DFT results

SiGe [P3m1], P substituting for Si (next to 3 Ge and 1 Si), 1 in 12 by HSEsol (remark: doubtful) → net magnetic moment of the simulation cell (spin only) 0.500 μB, maximum local spin moment 0.007 μB
ordered ZnS0.2Se0.6Te0.2 [Imm2], (010)-oriented surface, 6.0 Å thick film by GGA-PBEsol → specific surface energy 0.4 J/m²
As2Sc2Se2Zr [Pmmm], Sn replacing Sc (Sn(Sc)) (next to 4 As and 2 Se), +4.5% equibiaxial strain parallel to (010), a {001} plane of the underlying tetragonal lattice, Sn doping level 12.5% by r2SCAN meta-GGA → density of states N(E) averaged over approximately EF ± 0.4 eV 0.424 states/eV per atom
orthorhombic PtSi [Pnma], Ge substituting for Si, 6.25% Ge by GGA-PBEsol → density of states N(E) averaged over approximately EF ± 0.4 eV 0.249 states/eV per atom
zinc-blende AlAs [F-43m], (110) surface, 10.1 Å film by r²SCAN+rVV10 → valence band maximum below the vacuum level 5.6 eV; vs lab value: AlAs (F-43m): ionisation energy = 6 eV
PdTe2 [P-3m1] by PET-MAD-S 1.6 (machine-learned potential) → mean atomic volume 25 A^3/atom; vs lab value: volume = 23.90 Å³/atom (113 K, diffraction)
ordered In0.5Ga0.375Al0.125N [P3m1], neutral native In interstitial (In(i)), supercell of 48 atoms by GGA-PBEsol (remark: doubtful: the cell, or its vacuum, may be too small for this result) → net magnetic moment of the simulation cell (spin only) 0.250 μB, maximum local spin moment 0.033 μB
HfZrSi2O8 [I-4m2], neutral Zr-on-Si antisite (site 2 of 2), 36-atom cell, from the pure elements by PET-OMat-S (machine-learned potential) → energy of formation 1.4 eV
NiH [Fm-3m], (110) surface, 3.9 Å film by PET-OMat-S (machine-learned potential) → specific surface energy 1.6 J/m²
ordered Mg0.4Cd0.2Hg0.4S [I-4m2], (100)-oriented surface, 8.2 Å thick film by HSEsol (remark: doubtful: the cells may differ in a second way, such as a distortion that only some of them made, so their differences needn't come from the stated change) → calculated electronic band gap 2.4 eV
Al3Co [P4/mmm], neutral Al-site vacancy (V(Al)) (13-fold site), in the cobalt-rich limit, using a cell of 32 atoms by DFT-LDA → energy of formation 1.8 eV
zinc-blende GaN [F-43m], (110)-oriented surface, 11.1 Å thick film by DFT-LDA (remark: doubtful: it includes the strain energy of another functional's geometry) → specific surface energy 2.2 J/m²
ordered Sn0.6Ge0.4 [P4/mbm], (100)-oriented surface, 12.0 Å thick film by GGA-PBE → workfunction 4.1 eV
HfTiSe2Te2 [P3m1], neutral Ti-on-Te antisite (next to 3 Ti), 24-atom cell, from the pure elements by DFT-LDA (remark: doubtful: it includes the strain energy of another functional's geometry) → energy of formation 3.1 eV
ordered K1.5Na0.5BaSnO4 [P1] by MACE-MPA-0 (machine-learned potential) → formation energy -1.9 eV atom⁻¹
GeHgSb2 [R3m], (11-20)-oriented surface, 4.5 Å thick film by GGA-PBEsol → valence band maximum below the vacuum level 4.8 eV
GeSi3Ti3W [Pm], Al replacing Si (Al(Si)) (next to 4 Ge, 2 Si, 4 Ti and 2 W), 16.7% Al-doped by GGA-PBEsol → density of states N(E) averaged over approximately EF ± 0.4 eV 0.582 states/eV per atom
ordered Cd0.25Zn0.75O [P3m1], N replacing O (N(O)) (site 1 of 4), 25% N-doped by GGA-PBE → unit-cell parameter a 3.308 Å, lattice parameter c 11.17 Å, avg. dopant–NN distance (4 neighbors) 2.002 Å, relative change in mean atomic volume -0.949 %
gamma-N4Si3 [Fd-3m], neutral Si-site vacancy (V(Si)) (4-fold site), supercell of 28 atoms by PBE0@PBE (remark: doubtful: the cell, or its vacuum, may be too small for this result) → calculated largest gap near EF 2.710 eV, calculated E_LUMO − E_HOMO 2.710 eV; vs lab value: undoped N4Si3 (Fd-3m): band gap = 5.05 eV
Ge2SSe [Pmc21], sheet, 4 layers by rVV10 → hole effective mass mh* harmonically averaged over directions 0.587 m₀
2H-Te2W [P63/mmc] by DFT-LDA (remark: doubtful) → hole effective mass mh* harmonically averaged over directions 1.275 m₀
MoS2Se2V [P3m1], As replacing Se (As(Se)) (next to 3 Mo), on 1 of 8 sublattice sites by PBE+D3(BJ) → substitution energy 1.4 eV
ordered MgGe0.5Si0.5O3 [R3], Sb replacing Ge (Sb(Ge)), on 1 of 4 sublattice sites by GGA-PBE → net magnetic moment of the simulation cell (spin only) 1 μB, maximum local spin moment 0.246 μB
Cd5MgSe3Te3 [P3m1], S replacing Te (S(Te)) (next to 3 Cd and 1 Mg), on 1 of 9 sublattice sites by GGA-PBEsol → substitution energy -0.7 eV
CdO3Sn [R32] by GGA-PBEsol → formation energy -1.5 eV atom⁻¹
GaSe, 2D sheet by HSE06 hybrid DFT → valence band maximum below the vacuum level 5.8 eV
ordered Sn0.25Ge0.75O2 [P2] by GGA-PBEsol → calculated largest gap near EF 1.585 eV, calculated E_LUMO − E_HOMO 1.585 eV
AgCo [P-6m2], (11-20)-oriented surface, 8.0 Å thick film by GGA-PBEsol → workfunction 4.3 eV
ordered ZnSe0.375S0.125Te0.5 [I-4m2] by PBE+D4 → mean atomic volume 25 A^3/atom
Al2GaB3P6 [Cm] by GGA-PBE → crystal density 2.928 g/cm^3, nearest-neighbor distance averaged over all atoms 2.087 Å, unit-cell parameter a 6.130 Å, b-axis lattice constant 10.62 Å, lattice parameter c 6.300 Å, β (conventional cell) 108.9 degrees
ordered GaP0.5Sb0.5, (11-20)-oriented film, about 8 Å thick, with bismuth in place of the outermost antimony by GGA-PBE → valence band maximum below the vacuum level 4.6 eV
Br2CuLi [Pmn21], (100)-oriented surface, 8.0 Å thick film by HSEsol → E_vac − E_CBM 2.7 eV